Calculations on BaCa2PAs (P4mm) (-0.8% biaxial strain in the (100) plane) with HSE06@PBE yield a calculated energy band gap of 2.28 eV. Calculations on BN (P6̄m2, hexagonal) with LDA yield a calculated Eg (direct) of 4.324 eV. Experiment gives BN (hexagonal (layered), P63/mmc) a smallest direct gap of 6.42 eV (film, 300 K, photocurrent excitation spectroscopy). Calculations on In₂Sc₃Sr₃C₂ (P4̄m2, tetragonal) with r²SCAN yield a calculated energy band gap of 0.00 eV. Calculations on NbHfCSi (R3m, rhombohedral) (keeping the TiNbCSi lattice) with PBEsol yield an electronic density of states near the Fermi level (within about 0.2 eV) of 0.533 states/eV per atom and a Fermi velocity averaged over the Fermi surface of 4.450 10⁵ m/s. With PBE, we obtain for NiHfSi (F4̄3m, cubic) (ε_biax = -2.25% in the (001) plane, all other strains zero) a calculated energy band gap of 0.67 eV. Calculations on Ga6SbBi5 (Pmm2) (+1.6% uniaxial strain along [100]) with r²SCAN yield an average volume per atom of 31.7 Å³/atom. Calculations on RbCa2Nb3O10 (P4/mmm) with HSE06@PBE yield a calculated energy band gap of 3.55 eV. With r²SCAN+rVV10, we obtain for InGa3TeSe3 (P3m1) (+0.75% biaxial strain in the (0001) plane) a calculated Eg (direct) of 0.705 eV. Calculations on B₃N₂As (Imm2, orthorhombic) with rev-vdW-DF2 yield an average volume per atom of 8.3 Å³/atom. With PBE0, we obtain for spinel Lu₂MgSe₄ a calculated energy band gap of 3.06 eV. With LDA, we obtain for Mo3Si5C8 (P3m1) (+1.5% biaxial strain in the (0001) plane) an average volume per atom of 11.2 Å³/atom. With PBE+U, we obtain for MnCr₂Ba₂O₈ (C2/m, monoclinic) an average volume per atom of 14.2 Å³/atom.